We ran PET-MAD-S 1.6 (machine-learned potential) on rhombohedral BiAlO3 (+2.4% uniaxial strain along [11-20]) and found that its volume is 11.2 Å³/atom.

Measurements on NaBaP (P-62m) find a volume of 28.37 Å³/atom (diffraction). We ran r2SCAN on NaBaP (space group No. 216) and found that its volume is 32.8 Å³/atom.